Simulation summary

Crystal; Symmetry; expt.; Theory; θD from the mean sound velocity [K]
Rb2PdBr2ClI; Amm2; -; hybrid DFT (HSE06); 121.1
CoGaZr₄; I422; -; hybrid DFT (HSE06); 266.2
Ga₄InAsSb₄; Cm; -; PET-MAD-S 1.6 (machine-learned potential); 247.9
Bi₂Ba₂O₂Te₃; C2/m; -; DFT (PBEsol); 182.5
In₅As₄Sb; Imm2; -; PET-OMAD-S (machine-learned potential); 220.0
PtTa₅; C2/m; -; DFT (PBEsol); 279.6
RhAg₂Sc₃Ge₃; Amm2; -; DFT (PBEsol); 364.4
AlRu₄Ti₃; Pmmm; -; DFT (PBEsol); 499.9
TaCa₃N₃; Cmcm; -; DFT (PBEsol); 403.6
Ta3Fe7CoSn; R3m; -; PET-OMat-S (machine-learned potential); 344.1
Sn₂La₂ZnMg; Immm; -; PET-OMat-S (machine-learned potential); 245.0
Ta₃Hf₂; C2/m; Ta3Hf2 (alloy, Im-3m): Debye temperature = 170.9 K (calorimetric, T^3 term of low-temperature heat capacity); DFT (PBEsol); 204.8
Mg4ZnNi3O8; P-6m2; -; SevenNet-0 (machine-learned potential); 435.2
CoLa₂Ba; R3m; -; DFT (r2SCAN); 97.84
ZnY₆Se₅; C2/m; -; DFT (PBEsol); 317.2
InTlK₄Cl₆; C2/m; -; hybrid DFT (HSE06); 176.8
NbC; Amm2; NbC (Fm-3m): Debye temperature = 761 K (calorimetric, per gram-atom of alloy, low-temperature heat capacity); DFT (r2SCAN); 524.8
RbZnP; P-6m2; -; DFT (PBEsol); 291.9
TaW3Mo; Fmm2; -; DFT (r2SCAN); 360.6
MgRuO3; P6322; -; DFT (PBEsol); 531.4
AgNa₂I₂Cl; Immm; -; DFT (PBEsol); 161.3
SbIn₃S₆; P2₁/m; -; PET-OMAD-S (machine-learned potential); 226.8
MnP-type PtSi; -; -; DFT (r2SCAN); 335.4
CuAg3In4Te8; R3m; -; PET-MAD-S 1.6 (machine-learned potential); 147.9